Simulation summary

Calculations on rhombohedral As4Ga3In2P (R3m) with PBE+D3 yield an elastic stiffness constant C44 of 29.98 GPa, a Poisson's ratio (Hill) of 0.264, a Vickers hardness (empirical model) of 5.101 GPa, a speed of sound (longitudinal, polycrystalline) of 4.545 km s⁻¹, a vt (polycrystal) of 2.575 km s⁻¹ and an elastic-constant Debye temperature TD of 291.2 K.
Calculations on wurtzite InN (P63mc) with LDA yield a lowest zone-center optical phonon frequency (negative if imaginary) of 85.45 cm⁻¹.
Calculations on rhombohedral Cr13Ga7In6 (R-3m) with PBE yield a cell volume per atom of 16 Å3/atom.
With PBEsol, we obtain for kyanite (Al2SiO5) (P-1) (+3% uniaxial strain along [001]) a reciprocal of the direction-averaged inverse hole effective mass of 2.360 m_0, a ΔE vs. the undeformed cell of 7.228 meV atom⁻¹ and an axial stress under uniaxial loading (tensile positive) of 8.556 GPa.
With TPSS, we obtain for orthorhombic Mo2Pd3 (Cmcm) (remark: doubtful: the average over energy may be far from the value at the Fermi level itself, and can even change the other way) a density of electronic states g(E) within roughly 0.4 eV on either side of the Fermi level of 0.820 states/eV per atom.
With MACE-MPA-0+D3(BJ) (machine-learned potential), we obtain for 4H-zinc monosulfide (P63mc) ((0001)-plane biaxial strain: -0.8%) a cell volume per atom of 19 Å3/atom. Experiment gives unstrained ZnS (4-layer polytype, P63mc) a volume of 19.81 Å³/atom (diffraction).
Calculations on Co5Pd (R32) with LDA yield a density of electronic states g(E) within roughly 0.2 eV on either side of the Fermi level of 0.890 states/eV per atom, a spin polarisation of the electronic states near the Fermi level of -64.57 % and a largest local magnetic moment (spin contribution) of 1.690 Bohr magnetons.
Calculations on a sheet of S8Sn3Zr (uniaxially strained in-plane by -1.5%, normal to a shortest lattice vector) with LDA yield an ionization energy of 6.8 eV.
With PBE, we obtain for tetragonal LaNaO6Sn2 (I-42m) a calculated smallest direct gap of 1.720 eV.
With HSE06, we obtain for trigonal C2ClSc3 (P-3m1) a calculated smallest direct gap of 1.309 eV.
With MACE-MPA-0 (machine-learned potential), we obtain for orthorhombic GeOTi2 (Cmmm) (remark: doubtful: it relaxed to a cell whose proportions differ from the given one's by over 8%) a cell volume per atom of 15 Å3/atom.
Calculations on monoclinic AlGaSb2 (Cm) with PET-OMat-S+D3(BJ) (machine-learned potential) yield a lowest zone-center optical phonon frequency (negative if imaginary) of 42.35 cm⁻¹.
Calculations on rhombohedral AgSSbSe (R3m) with PBE yield a calculated smallest direct gap of 0.943 eV.
With PBEsol, we obtain for orthorhombic NiPtS2 (Pmmm) ((001)-plane biaxial strain: +3%) (remark: doubtful) a density of electronic states g(E) within roughly 0.2 eV on either side of the Fermi level of 0.162 states/eV per atom and an average Fermi velocity of 2.257 10⁵ m/s.
Calculations on YLu2ScO6 (R3) (+1% biaxial strain in the (11-20) plane, other dimensions held) with PBEsol (remark: doubtful) yield a reciprocal of the direction-averaged inverse hole effective mass of 1.204 m_0.
Calculations on tetragonal CdLi2O7Ta2 (I4/mmm) with PBEsol yield a heat of formation of -2.4 eV atom⁻¹.